Calculated properties

BaZnOSe (space group Cmcm, orthorhombic) / HSE06 hybrid DFT / calculated band gap 3.00 eV
Sr3(AsO4)2 (space group R-3m) / HSE06 hybrid DFT / calculated least direct gap 6.21 eV / calculated band gap with spin-orbit coupling 6.14 eV
ZrNb$_{2}$C$_{2}$ (space group R-3m, rhombohedral) / DFT (PBEsol) / formation energy -0.70 eV/atom
MnFe$_{4}$Ga (space group P-3m1, trigonal), (11-22)-oriented surface / r2SCAN meta-GGA / surface energy 2.29 J/m2
MnFeNb$_{4}$O$_{12}$ (space group P2$_{1}$2$_{1}$2, orthorhombic) / r²SCAN+U / largest atomic moment 4.19 μB / magnetisation 0.00 T / lead of parallel spins over the best other order -1 meV per magnetic atom
Sr$_{2}$MnSi$_{2}$O$_{7}$ melilite / r2SCAN meta-GGA / formation energy -3.05 eV/atom
Li$_{2}$Cd$_{2}$O$_{3}$ (space group R-3m, rhombohedral) / HSE06 hybrid DFT / calculated least direct gap 2.46 eV
Li$_{5}$Mn$_{3}$Ti$_{2}$O$_{10}$ (space group P-1, triclinic) / r²SCAN+U / density 3.96 g/cm³ / energy above competing phases 43 meV/atom
ordered SnSe$_{0.5}$S$_{0.5}$ (space group P2$_{1}$/m, monoclinic) / an optimally tuned hybrid with spin-orbit coupling / calculated band gap 0.93 eV
HfMnAl (space group Cmcm, orthorhombic) / r2SCAN meta-GGA / largest atomic moment 3.21 μB / magnetisation 0.00 T / size of the spin polarisation at Fermi level 0.00 % / lead of parallel spins over the best other order -41 meV per magnetic atom
RbK₂Au₃P₂ (space group R3̄m, rhombohedral) / AFQMC on cohesion (with the RPA's size correction) / cohesive energy by AFQMC 3.006 eV per atom / share of the cohesive energy that comes from correlation 56 %
Th6Mn23-type Lu$_{6}$Fe$_{23}$ (space group Fm-3m, cubic) / r2SCAN meta-GGA / magnetic moment 1.87 μB/atom
ordered Mg$_{0.5}$Hg$_{0.5}$S (space group Pmn2$_{1}$, orthorhombic), light: 450, lifetime: 1, gap: G0W0, bands: semilocal / G0W0 from r²SCAN, with r²SCAN's spin-orbit correction / calculated band gap in the cell 2.13 eV
BiFeO$_{4}$ (space group I4$_{1}$md, tetragonal) / r²SCAN+U / net moment per magnetic atom with spins free to turn 0.00 μB
ScFeCo$_{2}$ (space group R-3m, rhombohedral) / r2SCAN meta-GGA / formation energy -0.23 eV/atom
GeTe$_{3}$ (space group Pmm2, orthorhombic) / r2SCAN meta-GGA / density 6.16 g/cm³ / energy above competing phases 114 meV/atom / cohesive energy 2.60 eV/atom / states at Fermi level 0.33 per eV per atom
CuV2O6 (space group P-1), (10-1) surface / r2SCAN meta-GGA / ionization potential 7.41 eV
TiFe (space group Pm-3m, cubic) / r²SCAN+DMFT at 600 K with a fixed double counting / magnetic ions' share of the states at the poorer edge of the gap by DMFT, taken as 0 if there is no gap or a wide band sets it 0.00 %
Ti$_{6}$GaSb (space group Pm-3, cubic) / DFT (PBEsol) / magnetic moment 0.00 μB/atom
SrV3O8 (space group C2/m) / r²SCAN+U / formation energy -2.63 eV/atom
strontium metaniobate (SrNb$_{2}$O$_{6}$) (space group C2/c, monoclinic) / r2SCAN meta-GGA / magnetic moment 0.00 μB/atom
orthorhombic barium digermanide / HSE06 hybrid DFT / calculated band gap 0.93 eV [expt.: band gap 1.0 eV (orthorhombic)]
TiMo$_{3}$Mn$_{2}$B$_{4}$ (space group Amm2, orthorhombic) / PBEsol+DMFT at 600 K with a fixed double counting, paramagnetic / paramagnet's gap by DMFT 0.0 eV / largest instantaneous local moment along one axis by DMFT 2.48 μB / paramagnet's largest lasting local moment along one axis by DMFT 1.70 μB
TeSeO$_{4}$ (space group Ima2, orthorhombic) / HSE06 hybrid DFT / calculated least direct gap 4.31 eV
HgCd4S5 (space group R3m) / r2SCAN meta-GGA / shear modulus 17 GPa / Young's modulus 45 GPa
B6O (space group Cmcm) / diffusion Monte Carlo on cohesion (with LDA's fixed nodes, against r²SCAN) / correction by diffusion Monte Carlo to the cohesive energy -0.14 eV per atom
tellurobismuthite (bismuth(III) telluride) / r²SCAN+rVV10 / volume 35.1 Å³/atom [expt.: volume 33.87 Å³/atom (diffraction)]
Rb$_{2}$AsS$_{3}$ (space group C2/m, monoclinic) / r2SCAN meta-GGA / bulk modulus 15 GPa
LiVMoO$_{6}$ (space group Cm, monoclinic) / the RPA on the volume (on r²SCAN's orbitals) / volume by the RPA 11.58 Å³ per atom
Fe$_{5}$Ir$_{3}$ (space group Cmmm, orthorhombic), (111)-oriented surface / r2SCAN meta-GGA / work function 4.52 eV
Sr2Al3Si (space group Pmm2), (110) surface / r2SCAN meta-GGA / work function 3.39 eV
Mn$_{5}$SiC (space group Cmcm, orthorhombic) / r2SCAN meta-GGA / bulk modulus 133 GPa